Computed values

monoclinic Hf₂ZrS₄Se₂ (C2); HSE06+D3; average volume per atom: 24.0 Å3/atom
LaFeCoB2 (I-4m2); PBEsol; average volume per atom: 13.0 Å3/atom
rock-salt strontium polonide; PBEsol; average volume per atom: 38.6 Å3/atom; vs expt.: volume 39.23 Å³/atom (diffraction)
triclinic Cu₄ZnGe (P-1); MACE-MPA-0 (machine-learned potential); average volume per atom: 13.0 Å3/atom
tetragonal NaMg₂AlS₄ (I-42m); MACE-MPA-0 (machine-learned potential); average volume per atom: 23.0 Å3/atom
triclinic Mg₂Hg₄Se₅S (P1); r2SCAN+rVV10+SOC; average volume per atom: 27.2 Å3/atom
tetragonal Li₃ZnSc₈Ni₄ (I4/mmm); GAM; average volume per atom: 18.4 Å3/atom
orthorhombic Y₆Au₅Sn (Cmmm); r2SCAN+D3(BJ); average volume per atom: 23.3 Å3/atom
Sr2SbBr (I41/amd); PBEsol; average volume per atom: 34.9 Å3/atom
tetragonal RhSn₂ (I4/mcm); CHGNet 0.3.0 (machine-learned potential); average volume per atom: 20.5 Å3/atom; vs expt.: volume 19.37 Å³/atom (diffraction)
triclinic HgZnCd₃STe₄ (P1); Stillinger-Weber (force field); average volume per atom: 30.7 Å3/atom
monoclinic BaSrCa₂Au₄In₄ (C2/m); MACE-MPA-0 (machine-learned potential); average volume per atom: 27.4 Å3/atom
orthorhombic Y₃Pt₂Si₃ (Cmcm); r2SCAN; average volume per atom: 19.6 Å3/atom
tetragonal Li₂RaGeTe₄ (I-42m); HSE06; average volume per atom: 33.3 Å3/atom
cubic Mn₄Rh₈AlSi₃ (Pm-3m); SevenNet-0 (machine-learned potential); average volume per atom: 13.6 Å3/atom
monoclinic BaCa₃Sn₂Sb₄ (C2); PBEsol; average volume per atom: 30.1 Å3/atom
Pd4Pt2Ge3 (Amm2); PBEsol; average volume per atom: 14.9 Å3/atom
Li2TlAsSeS3 (Cm); MS-PBEl; average volume per atom: 24.4 Å3/atom
MgHgS2 (Pna21); HSE06; average volume per atom: 24.2 Å3/atom
tetragonal GeBi₂Te₄ (I-4m2); PET-OMat-S (machine-learned potential); average volume per atom: 34.2 Å3/atom; vs expt.: GeBi2Te4 (R-3m): volume 29.61 Å³/atom (diffraction)
tetragonal NbFe₄Pt₅ (P4/mmm); MACE-MPA-0 (machine-learned potential); average volume per atom: 14.5 Å3/atom
Li2HfCl6 (R-3); HSE06+D3; average volume per atom: 23.0 Å3/atom
tetragonal RuAl₂ (I4/mmm); BEEF-vdW; average volume per atom: 14.0 Å3/atom
tetragonal NbAlCo₂ (I-4m2); r2SCAN; average volume per atom: 12.9 Å3/atom